First-principles data

Y2Hf3N4 in P-3m1 | r²SCAN | compression modulus: 200 GPa
ordered Ta0.5Nb0.5O2(110) surface in I4_1 | r²SCAN | workfunction: 3.61 eV
Ba8Nb7O24 in P3m1 | r²SCAN (remark: the magnetic order is undecided) | largest atomic magnetic moment: 0.10 μB | magnetization: 0.01 T | magnitude of the spin polarization at the Fermi level: 16 %
BaGa2SiSe6 in P1 | r²SCAN | crystallographic density D_x: 4.80 g/cm^3 | formation energy with respect to competing phases: 2 meV atom⁻¹ | cohesive energy per atom: 3.81 eV/atom; vs measured: BaGa2SiSe6 (trigonal, R3): density 4.984 g/cm³ (X-ray density)
SiTeS in C2/m | HSE06 | calculated smallest direct band-gap energy E_g,dir: 2.55 eV | calculated band-gap energy (incl. SOC): 2.17 eV
chalcopyrite ZnGeP2 in I-42d | HSE06+D3 | magnetic moment: 0.00 Bohr magnetons per atom
baddeleyite-type NbON in P21/c | r2SCAN+rVV10 | cell volume per atom: 10.7 Å³/atom; vs measured: volume 10.65 Å³/atom (diffraction)
LaCr3(BO3)4 in R32 | r2SCAN+U | maximum longitudinal piezoelectric strain coefficient: 7.1 pC/N | maximum longitudinal piezoelectric constant e_33: 0.77 C/m2 | largest thin-film transverse piezoelectric coefficient e31,f: 1.34 C/m2 | d_h: 0.0 pC/N | max. piezoelectric shear coefficient d_shear: 17.0 pC/N
SiAs4Se8 in F-43m | r2SCAN+rVV10 | compression modulus: 41 GPa
Ba4In2Te2Se5 in P4/mbm, (100) surface | r2SCAN+rVV10 | ionization energy: 4.98 eV
Zr3CuO in Cmcm | anisotropic Eliashberg theory in r2SCAN | anisotropic Migdal–Eliashberg critical temperature T_c (r²SCAN, SOC-corrected where applicable): 4.6 K
Zr3Mn4Ge4 in Immm | r2SCAN, Reuss's bound at 300 K | Reuss bulk modulus K_R at 300 K (r2SCAN): 105.2 GPa
Zr2Fe2Ni5(001) surface in C2/m | r²SCAN | workfunction: 4.77 eV
LaTa7O19 in P-6c2 | r2SCANh | ε_∞: 4.84 | min ω_opt(Γ): 42 cm⁻¹ | highest phonon frequency at Γ with the non-analytical term correction: 1008 cm⁻¹
TiMoRe2 in Fm-3m | r²SCAN | rms Fermi velocity: 5.55 10⁵ m/s | plasma energy along the a direction: 3.95 eV | plasma energy along the b direction: 3.95 eV | plasma energy along the c direction: 3.95 eV
YBiCr2O8 in F222 | r2SCAN+U | compression modulus: 127 GPa